Crystal	Space group	Case	Functional	Result	experiment
rhombohedral Mg2SeTe	R3m	Bi atom occupying a Se lattice site (BiSe), substitution level 1/16	rev-vdW-DF2	computed widest gap near the Fermi level 1.014 eV; computed gap between filled and empty levels 0.401 eV	-
monoclinic Cd5B3O9Cl	Cm	-	DFT-HSE06	computed widest gap near the Fermi level 3.578 eV; computed gap between filled and empty levels 3.578 eV	-
monoclinic Na2AgCl3	C2/m	Pb atom occupying an Ag lattice site (PbAg), substitution level 1/5	DFT-HSE06	computed widest gap near the Fermi level 3.804 eV; computed gap between filled and empty levels 0.000 eV	-
Mg2CdZn5O8	P3m1	neutral Cd-on-Zn antisite (site 3 of 5), 64-atom cell	DFT-r2SCAN	computed widest gap near the Fermi level 0.552 eV; computed gap between filled and empty levels 0.552 eV	-
monoclinic LiCO2	P2_1/c	-	DFT-HSE06	computed widest gap near the Fermi level 5.686 eV; computed gap between filled and empty levels 5.686 eV	-
rhombohedral Cs2K2ZnSb2	R-3m	neutral vacant Zn site (VZn), supercell of 28 atoms	sX-LDA	computed widest gap near the Fermi level 0.591 eV; computed gap between filled and empty levels 0.591 eV	-
2H-copper gallium oxide	-	neutral vacant Cu site (VCu), supercell of 32 atoms	DFT (LDA)	computed widest gap near the Fermi level 1.221 eV; computed gap between filled and empty levels 0.000 eV	undoped CuGaO2 (Pna21): band gap 1.47 eV (powder, diffuse reflectance absorption edge)
YClBr2	C2/m	-	RS-DDH	computed widest gap near the Fermi level 6.343 eV; computed gap between filled and empty levels 6.343 eV	-
rhombohedral barium nickel vanadate	R-3	S atom occupying an O lattice site (S_{O}) (site 2 of 2), substitution level 1/32	DD-r²SCANH	computed widest gap near the Fermi level 3.829 eV; computed gap between filled and empty levels 3.829 eV; net spin moment of the cell 0.000 μB; largest spin moment on one atom 1.746 μB	-
In2AlPAs2	P1	-	PBEsol+D3(BJ)	computed widest gap near the Fermi level 0.533 eV; computed gap between filled and empty levels 0.533 eV	-
orthorhombic zinc metavanadate	Amm2	neutral native Zn interstitial (Zn_{i}), supercell of 36 atoms	EV93	computed widest gap near the Fermi level 1.404 eV; computed gap between filled and empty levels 0.000 eV	undoped ZnV2O6 (C2/m): band gap 2.09 eV (powder, diffuse reflectance)
rhombohedral W4MoS10	R3m	neutral vacant S site (VS) (site 6 of 10), supercell of 45 atoms	rVV10	computed widest gap near the Fermi level 0.483 eV; computed gap between filled and empty levels 0.068 eV	-